Task: estimate the vdW-DF-cx result for monoclinic tin dioxide in Cc.
Answer: average volume per atom 20.2 Å3/atom
As measured, SnO2 (P42/mnm) has a volume of 11.91 Å³/atom (diffraction).

Task: estimate the DFT (r2SCAN) result for Ti4GeSi7 in C2.
Answer: d_min(Si–first shell) 2.496 Å and longest Si–X distance (X = first-shell neighbor) 3.233 Å

Task: estimate the DFT (PBEsol) result for an atomically thin sheet of stannous sulfate.
Answer: EA 3.65 eV

Task: estimate the DFT (PBEsol) result for rhombohedral germanium telluride (under 6 GPa pressure).
Answer: average volume per atom 23.7 Å3/atom
When GeTe (Fm-3m) at ambient pressure is measured, the volume is 27.27 Å³/atom (diffraction).

Q: What does DFT (PBEsol) give for orthorhombic Ta3CN2 in Amm2 (ε_[100] = +1.6%, uniaxial)?
A: The E(ε) − E(0) is 5.537 meV atom⁻¹ and the uniaxial stress (tension positive) is 9.741 GPa.

Q: What does DFT (PBEsol) give for α-tin(II) pyrophosphate (+1.5% (001) biaxial strain)?
A: The lattice parameter a is 5.282 Å, the unit cell dimension b is 9.854 Å, the c is 7.251 Å, the mass density is 3.997 g cm⁻³, the mean nearest-neighbour distance is 1.644 Å and the d_min(Sn–first shell) is 2.136 Å.
In the lab, unstrained Sn2P2O7 (amorphous) shows a density of 4.009 g/cm³ (289.6 K, amorphous powder).

Task: estimate the PET-OMat-S (machine-learned potential) result for monoclinic Sn3Ge4S7 in C2/m (remark: without LO-TO splitting).
Answer: maximum zone-center phonon frequency (no LO-TO splitting) 236 1/cm

Task: estimate the DFT (PBE) result for TaNbO4 in I41md (remark: doubtful: it includes the strain energy of another functional's geometry).
Answer: formation energy per atom -2.57 eV/atom

Task: estimate the MACE-MPA-0 (machine-learned potential) result for alpha-gallium phosphate.
Answer: formation energy per atom -2.30 eV/atom
Experiment gives GaPO4 (P3121) a formation enthalpy of -1413 kJ/mol (trigonal).

Task: estimate the DFT (r2SCAN) result for BaSrF2Cl2 in Imma.
Answer: lattice parameter a 6.034 Å, unit cell dimension b 6.076 Å, c 14.19 Å, mass density 4.263 g cm⁻³, mean nearest-neighbour distance 2.745 Å and d_min(Cl–first shell) 3.143 Å

Q: What does DFT (PBEsol) give for anti-K2NiF4-type Sr4Sb2O?
A: The Debye temperature derived from elastic moduli is 263.4 K.

Task: estimate the MACE-MPA-0 (machine-learned potential) result for Ta4NbW3C4 in Pm.
Answer: lowest optical-branch frequency at the BZ center (negative for an imaginary mode) 76.36 1/cm